DFT results

Ca2SnO4 (Pbam) by PBEsol → maximum first-shell bond length around calcium 2.765 Å
ZrTiO4 (P-4m2), at 5 GPa by r2SCAN → cell length a 3.474 Å, c 5.125 Å, density 5.452 g/cm^3, average nearest-neighbor distance 1.984 Å, smallest first-neighbour distance of zirconium 2.013 Å, maximum first-shell bond length around zirconium 2.013 Å; vs expt.: ZrTiO4 (orthorhombic, Pbcn) at ambient pressure: density 5.15 g/cm³ (theoretical density from unit cell)
MgAl3B8 (Pmmm), +2.4% biaxial strain in the (001) plane by PBEsol → min. optical phonon freq. at Γ (imag. as negative) 199.7 1/cm
hexagonal ordered W0.6Mo0.4N (P-6m2) by PBEsol → cell volume per atom 10.0 A^3/atom
Pt4SeS7, sheet, +2% biaxial strain in its plane by HSE06@PBE → computed smallest valence-to-conduction band gap at the same k-point 2.448 eV
WMo3Te8 (Pmm2), +1.6% biaxial strain in the (010) plane, other dimensions held by HSE06@PBE → computed smallest valence-to-conduction band gap at the same k-point 1.359 eV
Cu (Fm-3m) by EAM (force field) → longitudinal sound speed in the polycrystalline material 4.752 km s⁻¹, shear sound speed (polycrystalline) 2.316 km s⁻¹, Debye temperature from elastic constants 340.2 K; vs expt.: longitudinal speed of sound 4620 m/s (mode not stated in source), transverse speed of sound 2260 m/s (mean value), Debye temperature 343 K (compiled low-temperature limit)
monoclinic PbSi5N8 (Pm) by PBE → formation enthalpy -0.55 eV per atom